* L10 PdCu: r²SCAN shear modulus (Hill average) 49.89 GPa, Young's modulus (Hill average) 136.6 GPa, energy relative to the CsCl type structure 0.34 meV/atom, Poisson's ratio (Hill average) 0.369
* LaIrSiN in P4/nmm: MACE-MPA-0 (machine-learned potential) shear modulus (Hill average) 63.58 GPa, Young's modulus (Hill average) 164.7 GPa, elastic constant C11 206.4 GPa, elastic constant C12 100.0 GPa, elastic constant C13 92.53 GPa, elastic constant C33 222.0 GPa
* AgCuCdGeSeS3 in P1: PET-OMAD-S+D3(BJ) (machine-learned potential) shear modulus (Hill average) 18.66 GPa, Young's modulus (Hill average) 51.50 GPa, highest zone-centre vibration of the computed cell 373.8 cm⁻¹, energy of mixing from AgCuCdGeSe4 and AgCuCdGeS4 in the I-4 structure 1.330 meV/atom, Poisson's ratio (Hill average) 0.380, longitudinal speed of sound in a polycrystal 4.263 km/s
* Ga3AlP2Sb2 in P3m1: SevenNet-0 (machine-learned potential) shear modulus (Hill average) 18.51 GPa, Young's modulus (Hill average) 49.54 GPa, elastic constant C11 78.83 GPa, elastic constant C12 37.99 GPa, elastic constant C13 33.34 GPa, elastic constant C33 91.87 GPa
* Li3YAs2 in P-3m1: PET-OMAD-S (machine-learned potential) shear modulus (Hill average) 45.25 GPa, Young's modulus (Hill average) 106.2 GPa, elastic constant C11 125.2 GPa, elastic constant C12 23.37 GPa, elastic constant C13 20.63 GPa, elastic constant C33 110.2 GPa
* NaCdGaTe3 in Cm: r²SCAN (remark: doubtful: the cell is unstable against strain in DFT) shear modulus (Hill average) 6.30 GPa, Young's modulus (Hill average) 17.68 GPa, Poisson's ratio (Hill average) 0.403, longitudinal speed of sound in a polycrystal 2.881 km/s, transverse speed of sound in a polycrystal 1.164 km/s, elastic Debye temperature 120.0 K
* KRbAu2 in P4/mmm: GGA-PBEsol shear modulus (Hill average) 6.76 GPa, Young's modulus (Hill average) 17.99 GPa, elastic constant C11 24.12 GPa, elastic constant C12 12.59 GPa, elastic constant C13 16.75 GPa, elastic constant C33 19.43 GPa
* In3GaAl2P6 in P-4m2: PET-OMAD-S+D3(BJ) (machine-learned potential) shear modulus (Hill average) 33.58 GPa, Young's modulus (Hill average) 88.09 GPa, elastic constant C11 132.1 GPa, elastic constant C12 38.57 GPa, elastic constant C13 63.01 GPa, elastic constant C33 107.8 GPa
* ordered BeSe0.5S0.5 in Imma: PET-OMAD-S+D3(BJ) (machine-learned potential) shear modulus (Hill average) 31.98 GPa, Young's modulus (Hill average) 75.46 GPa, highest zone-centre vibration of the computed cell 675.6 cm⁻¹, energy of mixing from BeSe and BeS in the P4/nmm structure 3.296 meV/atom, Poisson's ratio (Hill average) 0.180
* HgZnS2 in I-42d: Stillinger-Weber (force field) shear modulus (Hill average) 23.06 GPa, Young's modulus (Hill average) 62.74 GPa, elastic constant C11 101.8 GPa, elastic constant C12 63.18 GPa, elastic constant C13 61.96 GPa, elastic constant C33 95.86 GPa
* In3Al2P4As in R3m: PET-MAD-S 1.6 (machine-learned potential) shear modulus (Hill average) 34.74 GPa, Young's modulus (Hill average) 89.06 GPa, elastic constant C11 121.5 GPa, elastic constant C12 45.15 GPa, elastic constant C13 36.25 GPa, elastic constant C33 134.3 GPa
* W2Pt in I4/mcm: EAM (force field) shear modulus (Hill average) 118.0 GPa, Young's modulus (Hill average) 316.8 GPa, elastic constant C11 435.1 GPa, elastic constant C12 290.3 GPa, elastic constant C13 263.6 GPa, elastic constant C33 524.0 GPa
* AgHg2InTe4 in I-42m: GGA-PBEsol shear modulus (Hill average) 14.32 GPa, Young's modulus (Hill average) 38.70 GPa, elastic constant C11 54.56 GPa, elastic constant C12 37.72 GPa, elastic constant C13 37.77 GPa, elastic constant C33 54.19 GPa
* Ca2In3Sn in Cm: PET-OMAD-S (machine-learned potential) shear modulus (Hill average) 14.52 GPa, Young's modulus (Hill average) 38.91 GPa, Poisson's ratio (Hill average) 0.340, longitudinal speed of sound in a polycrystal 3.257 km/s, transverse speed of sound in a polycrystal 1.605 km/s, elastic Debye temperature 179.6 K
* MgCdSn2O6 in R3: MACE-MPA-0 (machine-learned potential) shear modulus (Hill average) 75.06 GPa, Young's modulus (Hill average) 194.7 GPa, elastic constant C11 280.7 GPa, elastic constant C12 125.0 GPa, elastic constant C13 104.1 GPa, elastic constant C33 225.6 GPa
* ordered LaTe0.5S0.5 in R3m: PET-MAD-S 1.6 (machine-learned potential) shear modulus (Hill average) 37.97 GPa, Young's modulus (Hill average) 95.52 GPa, elastic constant C11 105.6 GPa, elastic constant C12 32.23 GPa, elastic constant C13 51.44 GPa, elastic constant C33 115.0 GPa
* SrAg2GeSi in I4mm: PET-OMat-S (machine-learned potential) shear modulus (Hill average) 35.23 GPa, Young's modulus (Hill average) 89.05 GPa, elastic constant C11 110.2 GPa, elastic constant C12 25.80 GPa, elastic constant C13 47.17 GPa, elastic constant C33 107.2 GPa
* Ba3La2Y2O9 in R3: MACE-MPA-0 (machine-learned potential) shear modulus (Hill average) 37.97 GPa, Young's modulus (Hill average) 100.2 GPa, elastic constant C11 153.2 GPa, elastic constant C12 75.89 GPa, elastic constant C13 49.58 GPa, elastic constant C33 175.9 GPa
* Cs2SeI4 in I4/mmm: PET-MAD-S 1.6 (machine-learned potential) shear modulus (Hill average) 4.73 GPa, Young's modulus (Hill average) 11.80 GPa, elastic constant C11 12.67 GPa, elastic constant C12 4.40 GPa, elastic constant C13 5.81 GPa, elastic constant C33 12.58 GPa
* In2AlP2Sb in Cm: PET-OMat-S (machine-learned potential) shear modulus (Hill average) 28.63 GPa, Young's modulus (Hill average) 73.13 GPa, Poisson's ratio (Hill average) 0.277, Vickers hardness (empirical estimate) 4.324 GPa, longitudinal speed of sound in a polycrystal 4.553 km/s, transverse speed of sound in a polycrystal 2.528 km/s
* GaN in P42/mnm: r²SCAN shear modulus (Hill average) 88.98 GPa, Young's modulus (Hill average) 230.0 GPa, elastic constant C11 258.3 GPa, elastic constant C12 142.8 GPa, elastic constant C13 121.6 GPa [experiment: GaN (P63mc): shear modulus = 123 GPa (isotropic average of measured elastic constants), Young's modulus = 294 GPa]
* CaRhGa in P4/nmm: MACE-MPA-0 (machine-learned potential) shear modulus (Hill average) 26.56 GPa, Young's modulus (Hill average) 68.27 GPa, elastic constant C11 94.11 GPa, elastic constant C12 39.83 GPa, elastic constant C13 35.33 GPa, elastic constant C33 72.31 GPa
* ScGa5N6 in P3m1: PET-MAD-S 1.6 (machine-learned potential) shear modulus (Hill average) 82.45 GPa, Young's modulus (Hill average) 214.0 GPa, elastic constant C11 313.8 GPa, elastic constant C12 117.1 GPa, elastic constant C13 97.60 GPa, elastic constant C33 336.4 GPa
* La10MgCd in I4/mmm: MACE-MPA-0 (machine-learned potential) shear modulus (Hill average) 18.54 GPa, Young's modulus (Hill average) 45.51 GPa, elastic constant C11 48.89 GPa, elastic constant C12 11.61 GPa, elastic constant C13 22.40 GPa, elastic constant C33 39.53 GPa
* ordered InP0.75As0.25 in P3m1: PET-OMat-S (machine-learned potential) shear modulus (Hill average) 29.29 GPa, Young's modulus (Hill average) 74.49 GPa, elastic constant C11 95.68 GPa, elastic constant C12 38.79 GPa, elastic constant C13 26.99 GPa, elastic constant C33 112.4 GPa
* In3Ga2AlAs6 in P-4m2: PET-OMat-S (machine-learned potential) shear modulus (Hill average) 29.72 GPa, Young's modulus (Hill average) 75.19 GPa, elastic constant C11 99.68 GPa, elastic constant C12 20.84 GPa, elastic constant C13 39.44 GPa, elastic constant C33 80.68 GPa
* CaPdRuSiGe in C2221: PET-OMat-S (machine-learned potential) shear modulus (Hill average) 57.54 GPa, Young's modulus (Hill average) 145.9 GPa, highest zone-centre vibration of the computed cell 351.8 cm⁻¹, energy of mixing from CaPdRuGe2 and CaPdRuSi2 in the I-4m2 structure -2.798 meV/atom, Poisson's ratio (Hill average) 0.268, longitudinal speed of sound in a polycrystal 5.296 km/s
* AgFeI4 in I-4: AM05 (remark: not the ground state) shear modulus (Hill average) 4.98 GPa, Young's modulus (Hill average) 12.83 GPa, elastic constant C11 14.93 GPa, elastic constant C12 5.68 GPa, elastic constant C13 8.70 GPa, elastic constant C33 15.13 GPa
* HgGa2SeTe3 in P1: PET-OMat-S (machine-learned potential) shear modulus (Hill average) 16.33 GPa, Young's modulus (Hill average) 40.69 GPa, Poisson's ratio (Hill average) 0.245, longitudinal speed of sound in a polycrystal 2.863 km/s, transverse speed of sound in a polycrystal 1.663 km/s, elastic Debye temperature 172.7 K
* MgZn4Al2 in C2/m: PET-OMAD-S (machine-learned potential) shear modulus (Hill average) 23.83 GPa, Young's modulus (Hill average) 64.34 GPa, Poisson's ratio (Hill average) 0.350, longitudinal speed of sound in a polycrystal 4.525 km/s, transverse speed of sound in a polycrystal 2.174 km/s, elastic Debye temperature 288.9 K
* LaAgPt2Zn2 in Cccm: GGA-PBEsol shear modulus (Hill average) 59.38 GPa, Young's modulus (Hill average) 155.4 GPa, Poisson's ratio (Hill average) 0.309, longitudinal speed of sound in a polycrystal 4.269 km/s, transverse speed of sound in a polycrystal 2.246 km/s, elastic Debye temperature 285.0 K
* Zn4SSeTe2 in I-42m: PET-OMAD-S (machine-learned potential) shear modulus (Hill average) 26.76 GPa, Young's modulus (Hill average) 69.39 GPa, elastic constant C11 79.69 GPa, elastic constant C12 47.99 GPa, elastic constant C13 43.78 GPa, elastic constant C33 81.09 GPa